[DFT-PBE] HfTaSe4, sheet, -1.5% biaxial strain in its plane (remark: without LO-TO splitting): top zone-centre optical mode = 246 cm-1
[RPBE] zinc-blende ZnSe (F-43m): average volume per atom = 24.5 Å³ per atom; vs experimental value: volume 22.76 Å³/atom (diffraction)